formula & symmetry & case & measured & theory & remark & result \\
\hline
tetragonal ordered Sn$_{0.0625}$Ge$_{0.0625}$Si$_{0.875}$ & P-42m & neutral Si monovacancy ($\mathrm{V_{Si}}$) (site 2 of 5), 32-atom cell & - & DFT (LDA) & - & mean outward relaxation of the nearest neighbours around the defect -0.320 Å; largest displacement of a host atom 0.509 Å \\
wurtzite InP(10-10) & - & 3.6 Å film & InP (P63mc): band gap 1.42 eV (nanostructure, 300 K, photoluminescence) & DFT (PBE) & - & computed direct band gap 1.820 eV \\
orthorhombic TiNbMo$_2$(010) & Imm2 & 6.6 Å film & - & DFT (PBE) & - & density of states within about 0.2 eV of the Fermi energy 1.317 states/eV per atom \\
hexagonal Ga$_3$NO$_3$ & P6$_3$/m & - & - & DFT (PBEsol) & - & enthalpy of formation -1.48 eV atom⁻¹ \\
wurtzite Si$_{0.5}$Ge$_{0.5}$ & - & - & - & DFT (PBE) & - & volume 22.1 Å³ per atom \\
tetragonal In(101) & I4/mmm & 16.6 Å film & - & DFT (PBE) & - & average distance from each atom to its closest neighbor 3.338 Å; film thickness t from the outermost nuclear positions 13.73 Å \\
Sn5Si7 & P1 & neutral Cu interstitial, 24-atom cell & - & rSCAN & - & computed occupied-unoccupied gap 0.000 eV \\
ZnCdSnO4 & Pmc21 & - & - & DFT (PBEsol) & - & enthalpy of formation -1.43 eV atom⁻¹ \\
trigonal TiMoS$_3$Se & P3m1 & - & - & rSCAN & doubtful & density of states within about 0.4 eV of the Fermi energy 0.234 states/eV per atom \\
Zr$_2$CSn MAX phase & - & Cl-for-C substitution ($\mathrm{Cl_{C}}$), 1 in 8 & - & DFT (r2SCAN) & - & lattice constant a 3.391 Å; c lattice constant 14.76 Å; average distance from the dopant site to its 6 nearest neighbors 2.509 Å; relative variation of the volume per atom 1.601 % \\
orthorhombic Ta$_2$WMo$_2$(010) & Fmmm & 4.6 Å film & - & DFT (r2SCAN) & - & average distance from each atom to its closest neighbor 2.619 Å; film thickness t from the outermost nuclear positions 2.333 Å; minimum interatomic distance 2.519 Å \\
monoclinic AlBNP(010) & Cm & 6.1 Å film & - & DFT (PBEsol) & - & surface energy per unit area 0.81 J m⁻² \\